{"formula": "hexagonal WS₂", "xc": "LDA (VWN)", "hole mass (harmonic mean over directions) [m_e]": 0.682, "measured": "WS2 (single layer, P63/mmc): hole mass 0.4 m_e (monolayer, film, 110 K, ARPES)"}
{"formula": "BAlAsN", "sg": "P3m1", "xc": "DFT-LDA", "hole mass (harmonic mean over directions) [m_e]": 0.324, "shear modulus (Hill average) [GPa]": 108.6, "Young's modulus (Hill average) [GPa]": 264.3, "elastic constant C11 [GPa]": 347.0, "elastic constant C12 [GPa]": 74.90}
{"formula": "2H-MoTe2", "sg": "P63/mmc", "case": "+2.4% uniaxial strain along [1-100]", "xc": "r2SCAN+rVV10", "hole mass (harmonic mean over directions) [m_e]": 1.243, "energy relative to the unstrained cell [meV/atom]": 5.208, "uniaxial stress, positive in tension [GPa]": 2.667}
{"formula": "Cu₂InAlO₄", "sg": "P3̄m1", "case": "under biaxial strain of +1.6% in the (0001) plane", "xc": "RPBE", "remark": "doubtful", "hole mass (harmonic mean over directions) [m_e]": 3.175}
{"formula": "cubic AlLaO3", "sg": "Pm-3m", "case": "+2% uniaxial strain along [110]", "xc": "r2SCAN meta-GGA", "remark": "doubtful", "hole mass (harmonic mean over directions) [m_e]": 0.948}
{"formula": "Al₄As₃Sb", "sg": "Cm", "case": "ε_biax = +4.5% in the (010) plane, all other strains zero", "xc": "GGA-PBEsol", "hole mass (harmonic mean over directions) [m_e]": 0.147, "energy relative to the unstrained cell [meV/atom]": 44.69, "mean in-plane stress, positive in tension [GPa]": 5.971}
{"formula": "2H-WSe₂", "case": "under biaxial strain of -2% in the (0001) plane", "xc": "GGA-PBEsol", "remark": "doubtful", "hole mass (harmonic mean over directions) [m_e]": 0.962, "measured": "WSe2 (monolayer, P63/mmc): hole mass 0.45 m_e (monolayer, temperature dependence of Shubnikov-de Haas oscillation amplitude)"}
{"formula": "zinc-blende CuBr", "case": "under biaxial strain of +2% in the (111) plane", "xc": "GFN1-xTB (tight binding)", "remark": "doubtful", "hole mass (harmonic mean over directions) [m_e]": 2.217, "measured": "unstrained CuBr (F-43m): hole mass 1.4 m_e (weighted average)"}
{"formula": "In2AlP3", "sg": "P3m1", "xc": "GLLB-SC", "hole mass (harmonic mean over directions) [m_e]": 0.254}
{"formula": "SnGeSiN4", "sg": "Pm", "case": "+4.5% biaxial strain in the (100) plane, other dimensions held", "xc": "GGA-PBE", "hole mass (harmonic mean over directions) [m_e]": 1.407, "energy relative to the unstrained cell [meV/atom]": 57.92, "mean in-plane stress, positive in tension [GPa]": 14.45}
{"formula": "Mg₃SeTe₂", "sg": "Imm2", "xc": "GGA-PBE", "remark": "doubtful", "hole mass (harmonic mean over directions) [m_e]": 0.774}
{"formula": "LaScSi₂O₇", "sg": "C2", "case": "under biaxial strain of +0.8% in the (010) plane", "xc": "r2SCAN meta-GGA", "hole mass (harmonic mean over directions) [m_e]": 2.515, "energy relative to the unstrained cell [meV/atom]": 1.156, "mean in-plane stress, positive in tension [GPa]": 2.018}